{"formula": "V3Zn", "sg": "P4/mmm, #123", "xc": "GGA-PBEsol", "room-temperature resistivity [μΩ·cm]": 36.5}
{"formula": "RbScO2", "sg": "P6_3/mmc, #194", "case": "at 1.5 GPa", "measured": "RbScO2 (P63/mmc) at ambient pressure: volume = 14.63 Å³/atom (diffraction)", "xc": "GGA-PBEsol", "cell volume per atom [Å³/atom]": 14.1}
{"formula": "Cs2SeF2Cl4", "sg": "I4/mmm, #139", "xc": "GGA-PBEsol", "remark": "without LO-TO splitting", "highest Γ-point phonon frequency [cm^-1]": 449}
{"formula": "tungsten silicide", "sg": "Fddd, #70", "measured": "WSi2 (hexagonal, P6222): band gap = 0.4 eV (film, thermal gap from intrinsic region above 800 K, metastable phase, sheet resistivity vs temperature)", "xc": "HSE", "calculated Eg [eV]": 0.00}